DFT results

Mg2CdZn3O6 in P3m1 / DFT (r2SCAN) / theoretical largest energy gap near the Fermi level 1.950 eV / theoretical energy gap between occupied and unoccupied states 1.950 eV
YSc2In2N5 in Imm2, (010)-oriented surface, 9.2 Å thick / DFT (PBE) / theoretical band gap 1.03 eV
Ni2GaAs in Pmn21 / MACE-MPA-0 (machine-learned potential) / ΔEf -0.31 eV per atom
B31 nickel monosilicide, (100)-oriented surface, 5.0 Å thick / DFT (PBEsol) / vacuum work function 4.80 eV; vs observed: NiSi (Pnma): work function = 4.82 eV
zirconium orthogermanate in I41/a, (001)-oriented surface, 10.5 Å thick / optB88-vdW / VBM depth below vacuum 7.63 eV
ZnCdO2 in P4/mmm, (110)-oriented surface, 6.8 Å thick / LDA+U / vacuum work function 4.99 eV
Sn2SSe3 in Pm, 2D sheet, 2L / PBEsol+D3(BJ) (remark: doubtful) / EA 5.40 eV
C11b niobium disilicide, (100)-oriented surface, 6.6 Å thick / DFT (PBE) / density of states within about 0.2 eV of the Fermi energy 0.499 states/eV per atom
YScAlN3 in P3m1, neutral Sc vacancy, 24-atom cell / DFT (PBE) / mean radial displacement of the defect's first coordination shell (positive outward) 0.124 Å / maximum host-atom displacement 0.168 Å
TaWMo2Si8 in Cmm2, (010)-oriented surface, 11.8 Å thick / DFT (PBEsol) / density of states within about 0.2 eV of the Fermi energy 0.400 states/eV per atom
SnSiGe2 in Pm, In atom occupying a Si lattice site (site 1 of 3), substituted fraction x = 1/6 / PET-OMAD-S (machine-learned potential) / ΔE_sub 0.37 eV
Ca2Mg4AsN3 in P1, Na atom occupying a Ca lattice site (5-fold site), substituted fraction x = 1/6 / DFT (PBE) (remark: doubtful) / net μ_spin per cell 0.333 μ_B / maximum atom-resolved spin moment 0.056 μ_B
Sb4SeTe5 in P1, neutral Se interstitial, 30-atom cell, from the pure elements / PET-OMat-S+D3(BJ) (machine-learned potential) / E_form 1.39 eV
Li2MnO2F in Cc, (010)-oriented surface, 13.1 Å thick / LDA+U / VBM depth below vacuum 4.83 eV
Si2CGe in P3m1, B atom occupying a C lattice site (site 2 of 2), substituted fraction x = 1/8 / DFT (PBEsol) / ΔE_sub -1.09 eV
TaVMoO8, 2D sheet / PW91 (remark: doubtful: it includes the strain energy of another functional's geometry) / ΔEf -2.26 eV per atom
LaYGa2O6 in I-42m / LAK (remark: doubtful: it includes the strain energy of another functional's geometry) / ΔEf -2.99 eV per atom
Cd2TeS in P-4m2 / DFT (r2SCAN) / theoretical largest energy gap near the Fermi level 0.846 eV / theoretical energy gap between occupied and unoccupied states 0.846 eV
SnSi5 in I-4m2, neutral vacancy on the Sn sublattice, in the silicon-rich limit, using a cell of 30 atoms / DFT (PBEsol) / E_form 2.25 eV
indium monoantimonide in P4/nmm, 2D sheet, 4L / PBE+D3(BJ) (remark: doubtful: the k-mesh, or the interpolation on it, may be too coarse) / density of states within about 0.2 eV of the Fermi energy 0.212 states/eV per atom
InGaSSe in Cm / PBE+D3(BJ) / volume per atom 25.2 Å³ per atom
CdHg3I3Br5 in Pmm2 / PBE+D3(BJ) / E_mix (ref. CdHg3I8 and CdHg3Br8, both Pmm2) 5.265 meV atom⁻¹
GdN in Fm-3m, (001) surface, 10.0 Å film / DFT (PBE) / theoretical band gap 0.00 eV; vs observed: GdN (Fm-3m): band gap = 0.95 eV (film, 95 nm, optical absorption)
Sr6GaN5 in P63/mcm / DFT (PBE) / ΔEf -0.58 eV per atom